Crystal & Space group & System & Functional & Remark & Result & observed \\
\hline
hexagonal WS$_2$ & P6$_3$/mmc, No. 194 & +1.5% [1$\bar{1}$00] uniaxial strain & PBE+D3(BJ) & - & lowest optical phonon frequency at Γ (imaginary shown as negative) 29.19 cm⁻¹; average high-frequency dielectric constant 11.68; long-wavelength refractive index n$_∞$ averaged over polarisation directions 3.418 & unstrained WS2 (3R, R3m): electronic permittivity 6.8 (along c, from reflectance at 0.83 um, at liquid-nitrogen temperature); unstrained WS2 (layered, uniaxial, P63/mmc): refractive index 2.44 (at 1550 nm, along c, spectroscopic ellipsometry) \\
wurtzite GaN & P63mc & - & GGA-PBE & - & lowest optical phonon frequency at Γ (imaginary shown as negative) 136.4 cm⁻¹; average high-frequency dielectric constant 6.033; long-wavelength refractive index n$_∞$ averaged over polarisation directions 2.456 & electronic permittivity 5.5, refractive index 2.5 (wurtzite, 298 K, near band gap energy) \\
tetragonal ordered Si$_{0.5}$Ge$_{0.5}$ & I$\bar{4}$m2, No. 119 & uniaxial ε_[110] = +3%, ε$_⊥$ = 0 & r²SCAN & - & lowest optical phonon frequency at Γ (imaginary shown as negative) 92.65 cm⁻¹ & - \\
rutile-type RuO$_2$ & - & - & GGA-PBE & - & lowest optical phonon frequency at Γ (imaginary shown as negative) 183.1 cm⁻¹ & - \\
hcp Cu & P6$_3$/mmc, No. 194 & uniaxial ε_[11$\bar{2}$0] = +3%, ε$_⊥$ = 0 & EAM (force field) & - & lowest optical phonon frequency at Γ (imaginary shown as negative) 100.6 cm⁻¹ & - \\
tetragonal ordered AlP$_{0.8}$As$_{0.2}$ & I$\bar{4}$, No. 82 & - & PET-OMat-S (machine-learned potential) & - & lowest optical phonon frequency at Γ (imaginary shown as negative) 136.9 cm⁻¹ & - \\
tetragonal ordered Ba$_{0.8}$Ca$_{0.2}$O & I4/mmm, No. 139 & - & SevenNet-0 (machine-learned potential) & - & lowest optical phonon frequency at Γ (imaginary shown as negative) -138.2 cm⁻¹ & - \\
RbYS2 & R-3m & +2% biaxial strain in the (11-20) plane & r²SCAN & - & lowest optical phonon frequency at Γ (imaginary shown as negative) 68.63 cm⁻¹ & - \\
tetragonal CaAuNiP$_2$ & I$\bar{4}$m2, No. 119 & - & MACE-MPA-0 (machine-learned potential) & - & lowest optical phonon frequency at Γ (imaginary shown as negative) 12.64 cm⁻¹ & - \\
monoclinic ordered Ge$_{0.5}$Si$_{0.5}$O$_2$ & P2, No. 3 & -1% [001] uniaxial strain & r²SCAN & - & lowest optical phonon frequency at Γ (imaginary shown as negative) 65.49 cm⁻¹; average high-frequency dielectric constant 2.646; long-wavelength refractive index n$_∞$ averaged over polarisation directions 1.627 & - \\
rhombohedral NaBiTe$_2$ & R3m, No. 160 & - & PET-OMat-S (machine-learned potential) & doubtful: it relaxed to a cell whose proportions differ from the given one's by over 8% & lowest optical phonon frequency at Γ (imaginary shown as negative) 35.40 cm⁻¹ & - \\
TiSiC2 & P3m1 & - & r²SCAN & - & lowest optical phonon frequency at Γ (imaginary shown as negative) 68.59 cm⁻¹; average high-frequency dielectric constant 11.28; long-wavelength refractive index n$_∞$ averaged over polarisation directions 3.359 & - \\
InGa4AlP6 & P3m1 & - & MACE-MPA-0 (machine-learned potential) & - & lowest optical phonon frequency at Γ (imaginary shown as negative) 43.02 cm⁻¹ & - \\
orthorhombic HfTaSi$_2$ & Pmmm, No. 47 & - & PET-MAD-S 1.6 (machine-learned potential) & - & lowest optical phonon frequency at Γ (imaginary shown as negative) -123.7 cm⁻¹ & - \\
trigonal VTiN$_2$ & P$\bar{3}$m1, No. 164 & - & MACE-MPA-0 (machine-learned potential) & - & lowest optical phonon frequency at Γ (imaginary shown as negative) 159.3 cm⁻¹ & - \\
hexagonal KAuO & P6$_3$/mmc, No. 194 & - & SevenNet-0 (machine-learned potential) & - & lowest optical phonon frequency at Γ (imaginary shown as negative) -193.6 cm⁻¹ & - \\
alpha-NiS & P6$_3$/mmc, No. 194 & - & GGA-PBEsol & - & lowest optical phonon frequency at Γ (imaginary shown as negative) 94.53 cm⁻¹ & - \\
LiNbO3-type MgSiO$_3$ & - & uniaxial ε_[1$\bar{1}$00] = -2.4%, ε$_⊥$ = 0 & GGA-PBEsol & - & lowest optical phonon frequency at Γ (imaginary shown as negative) 277.4 cm⁻¹ & - \\
MgZnSeTe & Pmm2 & - & PBEsol+U & - & lowest optical phonon frequency at Γ (imaginary shown as negative) 53.06 cm⁻¹ & - \\
tetragonal Ba$_2$SnTiO$_6$ & P4/mmm, No. 123 & under biaxial strain of +4.5% in the (001) plane, other dimensions fixed & rigid-ion Morse (force field) & - & lowest optical phonon frequency at Γ (imaginary shown as negative) 81.22 cm⁻¹ & - \\
SnGeO3 & Cm & - & MACE-MPA-0 (machine-learned potential) & - & lowest optical phonon frequency at Γ (imaginary shown as negative) 57.85 cm⁻¹ & - \\
tetragonal InNaO & P4/mmm, No. 123 & - & LDA & - & lowest optical phonon frequency at Γ (imaginary shown as negative) 90.73 cm⁻¹ & - \\
hexagonal Mg$_2$Ge$_3$O$_8$ & P6$_3$mc, No. 186 & - & SevenNet-l3i5 (machine-learned potential) & - & lowest optical phonon frequency at Γ (imaginary shown as negative) 83.48 cm⁻¹ & - \\
hexagonal SrFCl & P6$_3$/mmc, No. 194 & - & revPBE & - & lowest optical phonon frequency at Γ (imaginary shown as negative) 62.50 cm⁻¹ & - \\
InGaTe2 & P63mc & - & r2SCAN+rVV10 & - & lowest optical phonon frequency at Γ (imaginary shown as negative) 16.32 cm⁻¹ & - \\
tetragonal SnBi & I$\bar{4}$m2, No. 119 & (100) in-plane biaxial strain of +2.4% & GGA-PBEsol & - & lowest optical phonon frequency at Γ (imaginary shown as negative) 35.53 cm⁻¹ & - \\
orthorhombic ordered Ge$_{0.875}$Si$_{0.125}$ & Pmm2, No. 25 & - & PET-MAD-S 1.6 (machine-learned potential) & - & lowest optical phonon frequency at Γ (imaginary shown as negative) 73.83 cm⁻¹ & - \\
trigonal ordered MgS$_{0.5}$Te$_{0.5}$ & P3m1, No. 156 & - & PET-MAD-S 1.6+D3(BJ) (machine-learned potential) & - & lowest optical phonon frequency at Γ (imaginary shown as negative) 68.59 cm⁻¹ & - \\
monoclinic Hg$_2$ZnTe$_3$ & C2, No. 5 & - & GGA-PBEsol & - & lowest optical phonon frequency at Γ (imaginary shown as negative) 27.30 cm⁻¹ & - \\
InGaSb2 & P3m1 & - & LDA & - & lowest optical phonon frequency at Γ (imaginary shown as negative) 32.95 cm⁻¹ & - \\
trigonal In$_3$GaSe$_3$S & P3m1, No. 156 & (0001) in-plane biaxial strain of -1.5% & r2SCAN+rVV10 & - & lowest optical phonon frequency at Γ (imaginary shown as negative) 17.96 cm⁻¹ & - \\
Mg3ZnS4 & Pm-3m & - & GGA-PBE & - & lowest optical phonon frequency at Γ (imaginary shown as negative) 62.17 cm⁻¹ & - \\